At the r2SCAN+U level, TiICl$_{2}$ (P$\bar{1}$) shows a maximum atomic magnetic moment μ$_{max}$ of 0.84 μ_B, a μ$_{0M}$ of 0.00 T and an E(lowest non-FM order) − E(FM) of -35 meV per magnetic atom.
At the r²SCAN level, LuMgPt (Pnma) shows a density ρ of 10.79 g/cm³, an energy relative to competing phases of -89 meV/atom, an atomisation energy per atom of 4.93 eV per atom and an electronic density of states at the Fermi level N(E$_{F}$) of 0.40 per eV per atom.
According to GGA-PBE, praseodymium oxyselenide (P$\bar{3}$m1) has a mean atomic volume of 20.4 Å^3/atom. As measured, it has a volume of 19.57 Å³/atom (diffraction).
According to r2SCAN+D4, (SOCl2)2(Cl2) (P-1) has a formation energy per atom of -0.57 eV per atom.
At the r2SCAN+U level, Mn2V4O13 (C2/m) shows a maximum atomic magnetic moment μ$_{max}$ of 3.26 μ_B, a μ$_{0M}$ of 0.00 T and an E(lowest non-FM order) − E(FM) of -4 meV per magnetic atom.
At the r²SCAN level, ScCoGa (Pnma) shows a mean atomic volume of 15.9 Å^3/atom.
According to r2SCAN+rVV10, tin(II) oxide (Pca2$_{1}$) has a formation energy per atom of -1.41 eV per atom. Experimentally, SnO (P4/nmm) has a formation enthalpy of -68.4 kcal/mol (single crystal, 298 K).
At the DD-r2SCANH with spin-orbit coupling level, BaCu$_{2}$Te$_{2}$ (Pnma) shows an offset of the lowest direct gap above the band gap computed with DD-r²SCANH of 0.00 eV.
At the r2SCAN+rVV10 level, Mg$_{3}$SnI$_{4}$ (P2$_{1}$/m) shows a density ρ of 3.79 g/cm³, an energy relative to competing phases of 200 meV/atom and an atomisation energy per atom of 2.61 eV per atom.
At the r²SCAN level, D023 TiAl3 (I4/mmm) shows a density ρ of 3.44 g/cm³, an energy relative to competing phases of -69 meV/atom, an atomisation energy per atom of 4.31 eV per atom and an electronic density of states at the Fermi level N(E$_{F}$) of 0.32 per eV per atom. Measurements on TiAl3 (tetragonal, I4/mmm) find a density of 3.37 g/cm³.
According to r2SCANh, LiZnAl$_{3}$P$_{4}$ (P$\bar{4}$m2) has a formation energy per atom of -0.71 eV per atom.
At the rev-vdW-DF2 level, iodine(I) bromide (Cmcm) shows a formation energy per atom of -0.06 eV per atom. When IBr (Cmc21) is measured, the formation enthalpy is -10.5 kJ/mol (298 K).
According to r²SCAN, Hf$_{4}$CoNi (I422) (no spin) has a mean atomic volume of 17.8 Å^3/atom.
According to r²SCAN, lithium lanthanum orthosilicate (Cc) has an energy relative to competing phases of -1 meV/atom.
At the r²SCAN level, Sr4MnBi3O (P4/nmm) shows a density ρ of 6.24 g/cm³, an energy relative to competing phases of 106 meV/atom, an atomisation energy per atom of 3.49 eV per atom and an electronic density of states at the Fermi level N(E$_{F}$) of 0.27 per eV per atom.
At the r²SCAN level, GdLuFe4 (R-3m) shows a formation energy per atom of -0.03 eV per atom.
At the r2SCANh level, T2-MgAl2C2 (P-3m1) shows a formation energy per atom of -0.20 eV per atom.
According to r²SCAN, ScTiCo$_{2}$ (Fm$\bar{3}$m) has a bulk modulus of 129 GPa.
At the r²SCAN level, RaBiCuS$_{3}$ (P4/nmm) shows a mean atomic volume of 24.8 Å^3/atom.
According to r2SCAN+U, LiBiFe$_{2}$O$_{6}$ (Fdd2) has a maximum atomic magnetic moment μ$_{max}$ of 3.94 μ_B, a μ$_{0M}$ of 0.00 T and an E(lowest non-FM order) − E(FM) of -7.1 meV per magnetic atom.
At the r2SCAN with spin-orbit coupling level, kesterite Cu$_{2}$ZnSiTe$_{4}$ shows a bandgap computed using r2SCAN with SOC of 0.57 eV. Experiment gives Cu2ZnSiTe4 (tetragonal, I-42m) a band gap of 1.47 eV.
According to r2SCAN+U, Mg$_{2}$VO$_{3}$ (C2/m) has a calculated band gap of 2.34 eV.
According to r²SCAN, GdHg (Pm$\bar{3}$m) has a density ρ of 11.44 g/cm³, an atomisation energy per atom of 2.79 eV per atom and an electronic density of states at the Fermi level N(E$_{F}$) of 0.67 per eV per atom.
According to GGA-PBE, OsGa2 (Fddd) has a magnetic moment of 0.00 μ_B/atom.